- InBr (Cmcm): rev-vdW-DF2 volume 32 Å³ per atom [lab value: volume = 32.67 Å³/atom (diffraction)]
- GeSi9 (R3m), neutral Si on the Ge site, 40 atoms per supercell: r2SCAN calculated widest gap near the Fermi level 0.757 eV, calculated gap between filled and empty levels 0.757 eV
- PbSe (Cmcm): rev-vdW-DF2 lattice constant a 4.280 Å, lattice constant b 12.00 Å, lattice constant c 4.472 Å
- Sb2Se3 (Pnma), sheet, 1L nanosheet: HSE06@PBE electron affinity 4.1 eV [lab value: Sb2Se3 (Pnma): electron affinity = 4.15 eV]
- Mg3ZnO4 (Pm-3m), neutral Mg vacancy, 32 atoms per supercell: PBE mean outward shift of the defect site's first shell of neighbours 0.120 Å, largest shift of a host atom 0.130 Å
- MgCdZn2Se4 (Pm): PET-MAD-S 1.6 (machine-learned potential) volume 25 Å³ per atom
- Si7Ge (P-43m): PBEsol shear modulus (Hill average) 60.23 GPa, Young's modulus (Hill average) 147.9 GPa, energy of mixing from Ge and Si in the Fd-3m structure 4.365 meV/atom, Poisson's ratio (Hill average) 0.228, Vickers hardness (empirical estimate) 9.095 GPa, longitudinal speed of sound in a polycrystal 7.887 km/s
- In5AlP4As2 (Cm): HSE06 calculated widest gap near the Fermi level 1.566 eV, calculated gap between filled and empty levels 1.566 eV
- GeSi3 (P3m1), neutral Si vacancy (next to 4 Si), Si-rich case, periodic cell with 72 atoms: PET-OMat-S (machine-learned potential) formation energy 2.8 eV
- NaLi3S2 (Fd-3m), neutral interstitial S, 24 atoms per supercell: r2SCAN calculated widest gap near the Fermi level 2.360 eV, calculated gap between filled and empty levels 0.000 eV
- Y2ScAlN4 (R-3m), neutral N vacancy (next to 3 Sc and 3 Y), 32 atoms per supercell: PBE mean outward shift of the defect site's first shell of neighbours 0.063 Å, largest shift of a host atom 0.076 Å
- Cu2Sb-type MnAlGe (P4/nmm), (100) surface, 9.6 Å film: LDA net magnetic moment 0.7 μB per atom
- TiNi3-type ThPd3 (P63/mmc), neutral H interstitial, 32-atom cell: r2SCAN largest shift of a host atom 0.086 Å
- β-Ga2O3, (1 0 0) facet, d_slab = 12.1 Å: PBE electron affinity 5.0 eV [lab value: electron affinity = 4 eV (single crystal, (100) face, photoemission spectroscopy)]
- Ta2WCo9 (R-3m), (0001) facet, d_slab = 6.1 Å: PBEsol density of states within about 0.2 eV of the Fermi level 1.496 states/eV per atom
- SnSiO4 (P-421m), (1 0 0) facet, d_slab = 8.9 Å: PBE calculated band gap 1.8 eV
- orthorhombic Cd2SnO4, (0 1 0) facet, d_slab = 10.0 Å: LDA electron affinity 5.7 eV
- Mn2Pt3Ni3 (P4mm): PBEsol lattice constant a 3.755 Å, lattice constant c 7.236 Å
- NbWMoS6 (Cm), sheet, 1L nanosheet: PBE+D3(BJ) work function 5.8 eV
- HfSSe (Cm), sheet, 2-layer-thick film: PBE0@PBE electron affinity 4.5 eV
- rocksalt YN (Fm-3m): rev-vdW-DF2 volume 15 Å³ per atom [lab value: volume = 14.50 Å³/atom (diffraction)]
- Li4MgZnSiGeO8 (Pm): LDA (remark: doubtful) hole mass (harmonic mean over directions) 2.761 m_e
- gamma-TeO2 (P212121): MACE-MPA-0 (machine-learned potential) volume 17 Å³ per atom [lab value: volume = 15.23 Å³/atom (diffraction)]
- W2S3Se (Pm), sheet, 1L nanosheet: HSE06@PBE (remark: doubtful) electron affinity 3.1 eV